Simulation summary

According to r2SCAN, Cs7Cu3As2 (P-3m1) has a shear elastic modulus of 1 GPa and a modulus of elasticity in tension of 4 GPa.

According to revTPSS, Fe2Al (P-3m1) has a volume per atom of 11.9 Å3/atom.

According to HSE06, ScNbO4 (P2_1) has a theoretical minimum direct energy gap of 3.88 eV, a density of 4.71 g/cm3 and a formation energy with respect to competing phases of 35 meV per atom. When ScNbO4 (monoclinic wolframite-type, P2/c) is measured, the band gap is 4.8 eV (powder, UV-vis diffuse reflectance).

According to r2SCAN+U, Mo2Si2O7 (C2/m) has an enthalpy of formation of -2.55 eV atom⁻¹.

According to Meep, on r2SCAN with the gap of HSE06, NaLi11Ag6BiSb5 (P-4m2) (remark: a lower bound) has a wire-grid extinction ratio (ER) at λ = 365 nm of 67.6 dB.

According to r2SCAN, from the optical spectrum, MnPtSi (F-43m) has a Drude plasma frequency of 5.83 eV.

According to r2SCAN, GeSi8As7 (P2/m) (temperature: 300) has a r2SCAN Boltzmann-transport lattice thermal conductivity κl along the best-conducting direction at room temperature of 49.24 W/mK, an isotropic average of the lattice thermal conductivity tensor at room temperature without isotopic disorder (phonon Boltzmann equation, r2SCAN meta-GGA) of 24.16 W/mK, a τ_4ph⁻¹/τ_tot⁻¹ for heat-carrying modes (r2SCAN-BTE, T = 300 K) of 6.1 %, a phonon mean free path at 50% cumulative lattice thermal conductivity at room temperature (BTE, r2SCAN) of 228.3 nm, a phononic thermal conductivity κph parallel to the crystallographic a axis at room temperature from the BTE at the r2SCAN level of 18.34 W/mK and a phonon thermal conductivity along b at room temperature from r²SCAN Boltzmann transport calculations of 49.24 W/mK.

At the r2SCAN level, In9O8 (Fm-3m) shows an intermediate-to-maximum principal plasma frequency ratio of 1, a planar-surface αs of 70 %, a visible light transmission (VLT) at 10 nm film thickness of 65 %, a plasmonic quality factor −ε1/ε2 at 633 nm of 0.00, a reflectance at 633 nm of 21 % and a variation of reflectance R with polarisation at 633 nm of 0 points.

At the r2SCAN level, Mo3AlC3 (Pm-3m) shows a volume per atom of 11.0 Å3/atom.

According to r2SCAN+rVV10, Tl5SrTiVS8 (P21) has a density of 5.68 g/cm3, a formation energy with respect to competing phases of 31 meV per atom and a cohesion energy of 4.03 eV atom⁻¹.

According to r2SCAN, LaTaO4 (Cmc2_1) has a fraction of the positive contribution to thermal expansion canceled by modes with negative Grüneisen parameters at room temperature (r2SCAN) of 11 %, a r2SCAN full-QHA average linear CTE at room temperature of 5.4 ppm/K, a maximum directional CTE α_max (r2SCAN, 300 K) of 11.6 ppm/K, a r²SCAN coefficient of thermal expansion along the direction of lowest expansion at room temperature of 1.8 ppm/K and a coefficient of linear thermal expansion α along the lowest-expansion axis (300 K, r²SCAN) of 1.8 ppm/K. In the lab, LaTaO4 (layered perovskite) shows a linear thermal expansion coefficient of 5.33 10⁻⁶/K (dilatometry).

According to HSE06, CsZnP (I4/mmm) has a theoretical minimum direct energy gap of 1.58 eV, a theoretical Eg^SOC of 1.57 eV, a density of 2.93 g/cm3 and a formation energy with respect to competing phases of 56 meV per atom.